DFT results

Compound  Space group  Case  Method  Volume [Å³/atom]  lab value
NaAgF2  P2_1/m  -  CHGNet 0.3.0 (machine-learned potential)  14.4  -
Sn2HfS2Se4  P3m1  -  rVV10  25.6  -
Cu4SnGeS6  Cm  +1% biaxial strain in the (100) plane  r2SCAN meta-GGA  19.4  -
RuIr3  I4/mmm  -  r²SCAN+D3(BJ)-ATM  14.0  -
BeTe  F-43m  +1.5% uniaxial strain along [001]  GFN1-xTB (tight binding)  21.6  -
A15 W  -  -2.4% biaxial strain in the (110) plane  DFT-LDA  15.2  unstrained W (Pm-3n): volume 16.42 Å³/atom (diffraction)
Hf2AlC  R3m  -  SevenNet-0 (machine-learned potential)  16.8  -
TiRuSi  Pnma  -  DFT (PBEsol)  14.2  TiRuSi (Ima2): volume 14.16 Å³/atom (diffraction)
Rh3Ir  Pm-3m  +1.5% uniaxial strain along [001]  PET-OMat-S (machine-learned potential)  14.2  -
HfZr2S4Se2  P-3m1  -  DFT-LDA  21.8  -
CrMn2Ni  Fm-3m  +3.6% biaxial strain in the (001) plane  PET-OMat-S (machine-learned potential)  12.6  -
SiGeO4  C2/c  -  DFT (PBEsol)  12.5  -
Bi2O2S  Pnnm  +0.5% uniaxial strain along [001]  HSE06 hybrid DFT  17.9  -
Sc4Zr2In2ON  I4/mmm  -  optB86b-vdW  17.6  -
SnGe12Si3  P3m1  -1.5% biaxial strain in the (0001) plane  DFT-LDA  21.9  -
CoPtNiAl3  P4mm  -  DFT (PBEsol)  12.4  -